Calculated properties

BN (space group P-6m2)
functional: HSEsol
mean atomic volume: 9 Å³ per atom
expt.: BN (F-43m): volume = 5.91 Å³/atom (diffraction)

InAlS2 (space group I-42d)
functional: DFT (r2SCAN)
density: 3.44 g/cm^3
E_compound − E_competing phases: 133 meV atom⁻¹
atomization energy per atom: 3.85 eV per atom

Li7MgCu4Ge3Si (space group P-42m)
functional: r2SCAN+rVV10
photon-energy span of the optically clear window above the lowest-lying plasmon mode: 0.46 eV
width of the hyperbolic energy window: 0.00 eV
chroma √(a*² + b*²): 55
L* colour parameter: 47
a* value: 48
b* value: -26

U2V2C3 (space group C2/m), (100) surface
functional: DFT (r2SCAN)
surface energy γ: 2.2 J m-2

CrB4O6N (space group F-43m)
functional: r2SCAN+U
average sound velocity v_m: 7.92 km s⁻¹
fastest elastic wave speed in any crystal direction: 12.11 km s⁻¹
slowest speed of sound in any crystal direction: 7.06 km s⁻¹
acoustic impedance Z (polycrystal): 43.3 MRayl
Cahill–Watson–Pohl κ_L,min at T = 300 K: 1.86 W m-1 K-1

RhVO4 (space group P21)
functional: r2SCANh
calculated smallest direct gap: 1.46 eV
density: 5.99 g/cm^3
E_compound − E_competing phases: 25 meV atom⁻¹

WO3 (space group P-3c1)
functional: hybrid DFT (HSE06)
heat of formation: -2.1 eV per atom
expt.: WO3 (P21/c): formation enthalpy = -201.4 kcal/mol

Tl2HgS4 (space group I-4), wavelength: 940, thickness: 800, diameter: 10, bias: 2.8, gap: HSE06, bands: hse06, shift: -0.25
functional: a photodiode's simulation (drift-diffusion from r2SCAN+rVV10 and HSE06, with an input set by hand)
remark: with an input set by hand
photodiode 3 dB bandwidth: 26.12 GHz
quantum efficiency η at λ = 940 nm: 99 %
efficiency-bandwidth product: 25.73 GHz
saturation photocurrent per unit area: 8218.4 A/cm²